{"compound": "Ba4CuAg3", "space_group": "Pmm2", "method": "r2SCAN", "volume [Å³ per atom]": 35.5}
{"compound": "SrMgPtAg", "space_group": "R3m", "method": "r2SCAN", "volume [Å³ per atom]": 24.1}
{"compound": "Pb2InI5", "space_group": "I4/mcm", "method": "r2SCAN+rVV10", "volume [Å³ per atom]": 37.0}
{"compound": "Sc5IrCu4", "space_group": "P4/mmm", "method": "r2SCAN", "volume [Å³ per atom]": 16.9}
{"compound": "TiMoAs4", "space_group": "Cm", "method": "r2SCAN", "volume [Å³ per atom]": 17.3}
{"compound": "Ba8AgAu2", "space_group": "C2/m", "method": "r2SCAN", "volume [Å³ per atom]": 44.6}
{"compound": "ordered Cs0.5K0.5Au", "space_group": "Amm2", "method": "r2SCAN", "volume [Å³ per atom]": 36.7}
{"compound": "Ni5PtZn2", "space_group": "Cmmm", "method": "r2SCAN", "volume [Å³ per atom]": 11.7}
{"compound": "BaMg2ZnSi", "space_group": "I4mm", "method": "r2SCAN", "volume [Å³ per atom]": 24.9}
{"compound": "K2Tl4O7", "space_group": "P-31m", "method": "r2SCAN", "volume [Å³ per atom]": 16.8}
{"compound": "SrAuIn5", "space_group": "P4/mmm", "method": "r2SCAN", "volume [Å³ per atom]": 26.0}
{"compound": "Co(AsF6)2", "space_group": "P-1", "method": "r2SCAN+U+rVV10", "volume [Å³ per atom]": 11.8}
{"compound": "CaMg6In2", "space_group": "P4/mmm", "method": "r2SCAN", "volume [Å³ per atom]": 24.9}
{"compound": "Rb4AuBrCl2", "space_group": "I4/mmm", "method": "r2SCAN+rVV10", "volume [Å³ per atom]": 37.7}
{"compound": "BaCuOsO5", "space_group": "C2/c", "method": "r2SCAN+U", "volume [Å³ per atom]": 13.7}
{"compound": "RbLiPaS3", "space_group": "Cmcm", "method": "r2SCAN+rVV10", "volume [Å³ per atom]": 25.7}
{"compound": "C14H10Br2Cu2N4", "space_group": "P2_1/c", "method": "r2SCAN+rVV10", "volume [Å³ per atom]": 11.4}
{"compound": "MnCmGeO5", "space_group": "P-1", "method": "r2SCAN+U", "volume [Å³ per atom]": 12.3}
{"compound": "C21H17NO", "space_group": "P2_1", "method": "r2SCAN+rVV10", "volume [Å³ per atom]": 8.9}
{"compound": "AgPbInCl6", "space_group": "P-31c", "method": "r2SCAN+rVV10", "volume [Å³ per atom]": 26.8}
{"compound": "Y2HfNiCu2Al3", "space_group": "Amm2", "method": "r2SCAN", "volume [Å³ per atom]": 17.8}
{"compound": "ZnCl2", "space_group": "P2_1/c", "method": "r2SCAN+rVV10", "volume [Å³ per atom]": 23.9, "lab value": "volume 25.10 Å³/atom (diffraction)"}
{"compound": "MnAu5Zn6", "space_group": "Immm", "method": "r2SCAN", "volume [Å³ per atom]": 15.5}
{"compound": "AmRe3O12", "space_group": "P6_3/m", "method": "r2SCAN", "volume [Å³ per atom]": 17.6}
{"compound": "RbPaBr5", "space_group": "C2/c", "method": "r2SCAN+rVV10", "volume [Å³ per atom]": 36.5}
{"compound": "Cs4SmTb3Se8", "space_group": "R-3m", "method": "r2SCAN+rVV10", "volume [Å³ per atom]": 32.4}
{"compound": "K2Mg2SeS2", "space_group": "C2/m", "method": "r2SCAN+rVV10", "volume [Å³ per atom]": 26.8}
{"compound": "RbTlZn2Cl6", "space_group": "C2/c", "method": "r2SCAN+rVV10", "volume [Å³ per atom]": 25.9}
{"compound": "YPdAuIn", "space_group": "F-43m", "method": "r2SCAN", "volume [Å³ per atom]": 20.1}
{"compound": "Tl3CmCl6", "space_group": "P2_1/c", "method": "r2SCAN+rVV10", "volume [Å³ per atom]": 31.2}
{"compound": "SrW4O12", "space_group": "Im-3m", "method": "r2SCAN+U", "volume [Å³ per atom]": 13.4}
{"compound": "SrBi5O9", "space_group": "P1", "method": "r2SCAN+rVV10", "volume [Å³ per atom]": 17.1}